Calculated properties

[r²SCAN+D3(BJ)] ordered TiCl1.5Br1.5 [Amm2], under biaxial strain of +1.5% in the (010) plane: volume = 26.5 Å3/atom
[PBEsol] BaTeF6 [C2]: volume = 16.8 Å3/atom [experiment: BaTeF6 (Fdd2): volume 16.11 Å³/atom (diffraction)]